First-principles data

Calculations on monoclinic ordered In0.5Ga0.125Al0.375N (Cm) (-0.5% biaxial strain in the (001) plane) with PET-OMat-S (machine-learned potential) yield a cell volume per atom of 13.3 Å³/atom. In the lab, BaBr2 (Pnma) shows a volume of 33.90 Å³/atom (diffraction). With PBEsol, we obtain for PbCl2-type barium dibromide a cell volume per atom of 32.8 Å³/atom. With MACE-MPA-0 (machine-learned potential), we obtain for orthorhombic ordered Ta0.5Nb1.5AsBi (Pmm2) a cell volume per atom of 20.3 Å³/atom. Calculations on trigonal Ga2NAs (P3m1) (+2.4% biaxial strain in the (0001) plane) with MACE-MPA-0+D3(BJ) (machine-learned potential) yield a cell volume per atom of 17.2 Å³/atom. When unstrained ScAlO3 (Pnma) is measured, the volume is 9.30 Å³/atom (293 K, diffraction). Calculations on rhombohedral ScAlO3 (scandium orthoaluminate) (R3) (-1.5% biaxial strain in the (0001) plane) with PET-MAD-S 1.6+D3(BJ) (machine-learned potential) yield a cell volume per atom of 9.8 Å³/atom. With PBE, we obtain for trigonal AgSbSeTe (P3m1) a cell volume per atom of 26.9 Å³/atom. With r²SCAN+rVV10, we obtain for hexagonal HfTe2 (hafnium(IV) telluride) (P6_3mc) a cell volume per atom of 31.4 Å³/atom. With PBE+D3(BJ), we obtain for trigonal WSTe (P-3m1) a cell volume per atom of 20.7 Å³/atom. In experiments on SiC (R3m), the volume is 10.33 Å³/atom (diffraction). Calculations on 4H-carborundum with CHGNet 0.3.0 (machine-learned potential) yield a cell volume per atom of 10.5 Å³/atom. With GFN1-xTB (tight binding), we obtain for monoclinic ordered Ga1.5Al0.5O3 (Cm) (-1% uniaxial strain along [010]) a cell volume per atom of 11.1 Å³/atom. With PET-OMAD-S+D3(BJ) (machine-learned potential), we obtain for hexagonal GaBNP (P-6m2) a cell volume per atom of 14.1 Å³/atom. With PBEsol, we obtain for rhombohedral HfNb4C2N3 (R3m) (-1.6% biaxial strain in the (0001) plane) a cell volume per atom of 10.7 Å³/atom. With SevenNet-l3i5+D3(BJ) (machine-learned potential), we obtain for CaMg2N2 (P-3m1) a cell volume per atom of 12.9 Å³/atom. Calculations on cubic Sn2ScTaO6 (Fm-3m) with LAK yield a cell volume per atom of 13.7 Å³/atom. Calculations on monoclinic ordered Sn0.25Ge0.25Si0.5O2 (Pm) with PBE yield a cell volume per atom of 9.5 Å³/atom. With PBE, we obtain for tetragonal KLaSn2O6 (P4/mmm) a cell volume per atom of 13.9 Å³/atom. Calculations on monoclinic HfWN2 (Cm) with PET-OMAD-S (machine-learned potential) yield a cell volume per atom of 10.8 Å³/atom. When FeNi (P4/mmm) is measured, the volume is 11.49 Å³/atom (diffraction). Calculations on L10 FeNi with SevenNet-0 (machine-learned potential) yield a cell volume per atom of 11.3 Å³/atom. Calculations on orthorhombic Cd2MoC2 (Imm2) with PBEsol yield a cell volume per atom of 18.0 Å³/atom. Calculations on double perovskite Ba2CaTeO6 (at 3 GPa) with PBE yield a cell volume per atom of 14.9 Å³/atom. In the lab, unstrained AlSb (F-43m) shows a volume of 28.86 Å³/atom (diffraction). With TPSS, we obtain for zinc-blende aluminium antimonide (+0.8% biaxial strain in the (001) plane) a cell volume per atom of 30.2 Å³/atom. In the lab, Na2NiO2 (Cmc21) shows a volume of 11.84 Å³/atom (diffraction). With r2SCAN, we obtain for Na2NiO2 (Immm) a cell volume per atom of 12.1 Å³/atom. As measured, unstrained Al2Se3 (Cc) has a volume of 24.63 Å³/atom (diffraction). Calculations on rhombohedral Al2Se3 (dialuminum triselenide) (R3) (+0.75% biaxial strain in the (0001) plane) with SevenNet-0 (machine-learned potential) yield a cell volume per atom of 25.8 Å³/atom. With Stillinger-Weber (force field), we obtain for Cd2Hg2STe3 (Pm) (+1.2% biaxial strain in the (100) plane) a cell volume per atom of 31.7 Å³/atom.